Calculated properties

HSE06 hybrid DFT predicts that CsMn2PdBr8 (P-1) has a calculated band gap of 1.29 eV.
HSE06 hybrid DFT gives CePdH4 (Cmcm, no. 63) a calculated band gap of 0.00 eV.
GW (G0W0@r2SCAN) predicts that BiSbTe3 (P21/m) has a calculated band gap of 0.86 eV.
HSE06 hybrid DFT predicts that SrGaSnH (P3m1, no. 156) has a calculated band gap of 0.90 eV.
r2SCAN meta-GGA gives Ca2NiRh3Sb4 (P-4m2, no. 115) a calculated band gap of 0.00 eV.
r2SCAN meta-GGA predicts that BaAu12Ga6 (R-3m, no. 166) has a calculated band gap of 0.00 eV.
r2SCAN meta-GGA gives Sc3ZrN3 (I-43m, no. 217) a calculated band gap of 0.00 eV.
GW (G0W0@r2SCAN) predicts that PbFCl-type lanthanum sulfofluoride has a calculated band gap of 3.06 eV. Experimentally, LaSF (P4/nmm) has a band gap of 2.71 eV (powder, diffuse reflectance).
HSE06 hybrid DFT predicts that Li4SnRuO6 (C2) has a calculated band gap of 2.03 eV.
r2SCAN meta-GGA predicts that Zn4Ga7Al (P-3m1) has a calculated band gap of 0.00 eV.
HSE06 hybrid DFT predicts that TcH6F12 (R-3) has a calculated band gap of 2.03 eV.
HSE06 hybrid DFT predicts that K2VCl6 (Immm, no. 71) has a calculated band gap of 2.22 eV.
GW (G0W0@r2SCAN) predicts that TlScS2 (P63/mmc, no. 194) has a calculated band gap of 1.82 eV. In the lab, it shows a band gap of 1.51 eV (optical).
HSE06 hybrid DFT gives Mg2SnGeN4 (Pmn21) a calculated band gap of 2.73 eV.
HSE06 hybrid DFT gives MnIn3Br5 (I4/mcm) a calculated band gap of 2.27 eV.
r2SCAN meta-GGA gives Na2SrCdF6 (P21/c, no. 14) a calculated band gap of 5.42 eV.
GW (G0W0@r2SCAN) gives Ag2GaAlS4 (I-4, no. 82) a calculated band gap of 2.91 eV.
HSE06 hybrid DFT gives LaCeSbBr2 (P3m1, no. 156) a calculated band gap of 0.00 eV.
r2SCAN meta-GGA predicts that TiVW14 (Cmmm, no. 65) has a calculated band gap of 0.00 eV.
HSE06 hybrid DFT gives ZnBeTe2 (P3m1, no. 156) a calculated band gap of 2.54 eV.
r2SCAN+U gives SrMnO2Cl (Cmcm) a calculated band gap of 3.56 eV.
HSE06 hybrid DFT gives MnCoAs2 (P-3m1, no. 164) a calculated band gap of 0.00 eV.
HSE06 hybrid DFT gives C6H4Ag2N4 (P21/c, no. 14) a calculated band gap of 3.41 eV.
HSE06 hybrid DFT gives KHgMnBr5 (C2/c) a calculated band gap of 2.55 eV.
r2SCAN meta-GGA predicts that SrRh4B4 (P42/n) has a calculated band gap of 0.00 eV.
HSE06 hybrid DFT predicts that Mg2FeTeO6 (P1, no. 1) has a calculated band gap of 2.02 eV.
HSE06 hybrid DFT predicts that SrHfCl6 (R-3, no. 148) has a calculated band gap of 5.50 eV.
HSE06 hybrid DFT gives NpO2(IO3)2 (P21/c, no. 14) a calculated band gap of 3.41 eV.
r2SCAN meta-GGA predicts that CaLaCuAl (F-43m) has a calculated band gap of 0.00 eV.
HSE06 hybrid DFT predicts that AcPdTaO6 (P-31c) has a calculated band gap of 3.48 eV.
HSE06 hybrid DFT gives K2Ge(IO3)6 (R-3, no. 148) a calculated band gap of 4.53 eV.
HSE06 hybrid DFT gives Rb3KHg2F9 (P-3m1, no. 164) a calculated band gap of 0.00 eV.